crystal  space group  system  experiment  method  remark  result
Zr3NbCN3  Amm2, No. 38  -  -  DFT-r2SCAN  -  unit-cell parameter a 3.232 angstrom; unit-cell parameter b 6.468 angstrom; unit-cell parameter c 9.145 angstrom; density ρ 7.305 g/cc; avg. NN distance rNN 2.249 angstrom
SrN3Cl  P21/m  -  -  RPA@r2SCAN  -  formation enthalpy -0.89 eV per atom
Zr4PdAg  P4/mmm, No. 123  -  -  SCAN  -  average DOS within approximately ±0.4 eV of the Fermi level 0.591 states/eV per atom
NaTlO  R-3m  -  -  DFT (LDA)  -  cell volume per atom 17.3 A^3/atom
Ca2Ni3  P-3m1, No. 164  -  -  PET-OMat-S (machine-learned potential)  -  cell volume per atom 22.2 A^3/atom
Li2YO6I  R-3  at 8 GPa  -  HSE12+SOC  -  computed lowest direct bandgap 6.038 eV
NaCu2VSe4  P-42m, No. 111  -  -  DFT (LDA)  doubtful: it includes the strain energy of another functional's geometry  formation enthalpy -0.54 eV per atom
NiZnAl4  I4_1/amd, No. 141  -  -  DFT (LDA)  -  computed band gap Eg 0.00 eV
chalcopyrite AgGaTe2  -  -  band gap 1.32 eV  DFT-HSE06  -  computed band gap Eg 1.19 eV
SrZrAu2Zn2  P-3m1, No. 164  -  -  DFT (LDA)  -  average DOS within approximately ±0.2 eV of the Fermi level 0.620 states/eV per atom
IrCu  Pm-3m, No. 221  -  -  DFT (LDA)  -  average DOS within approximately ±0.2 eV of the Fermi level 1.706 states/eV per atom; Fermi velocity averaged over the Fermi surface 3.214 10⁵ m/s; Hill shear modulus 63.04 GPa; Hill-averaged Young's modulus 176.3 GPa; elastic stiffness constant C11 304.6 GPa; elastic stiffness constant C12 282.9 GPa
Li2WOF5  Cm, No. 8  -  -  PET-OMat-S (machine-learned potential)  -  B0 57 GPa
Ga2Al2N3As  P3m1  +3% biaxial strain in the (0001) plane, other dimensions held  -  DFT-r2SCAN  -  average DOS within approximately ±0.2 eV of the Fermi level 0.080 states/eV per atom; strain energy 22.86 meV/atom; mean in-plane stress (negative in compression) 8.850 GPa
Ir2RhP3I5Cl  Cm  -  -  r2SCAN+D3(BJ)  -  formation enthalpy -0.52 eV per atom
Pb3HgS3Te  Pmm2, No. 25  -  -  DFT-HSE06  -  electron band mass 0.30 m₀
SiGe  R-3m  -  Si0.5Ge0.5 (alloy, amorphous): optical gap 1.45 eV (film, hydrogenated a-Si,Ge:H, about 50 at.% Ge, glow discharge, Tauc plot)  DFT-HSE06  -  computed band gap Eg 0.91 eV
Ga4AlAs5  R3m, No. 160  -  -  DFT-PBEsol  doubtful  εs 15.1
Ag2TiInO4  C2/m, No. 12  on the lattice of Ag2CrInO4  -  HISS  -  largest atomic spin magnetic moment 0.778 μB
TiIr7  Fm-3m, No. 225  -2% biaxial strain in the (001) plane  -  DFT-PBEsol  -  cell volume per atom 13.7 A^3/atom
B2PAs  P-4m2, No. 115  -2.4% uniaxial strain along [100]  -  DSH  -  computed lowest direct bandgap 1.778 eV
Li2CuRh3S6  R-3  -  -  DFT-r2SCAN  -  computed band gap Eg 0.75 eV
RbBrF2  P63/mmc  -  -  r2SCAN+D3(BJ)  -  electron band mass 1.14 m₀
Pd4AuSn  C2/m, No. 12  +1.5% uniaxial strain along [001]  -  SOGGA  -  average DOS within approximately ±0.2 eV of the Fermi level 0.423 states/eV per atom; strain energy 1.390 meV/atom; uniaxial normal stress (compression negative) 1.770 GPa
Ta2CSn  R-3m, No. 166  -  -  DFT-r2SCAN  -  computed band gap Eg 0.00 eV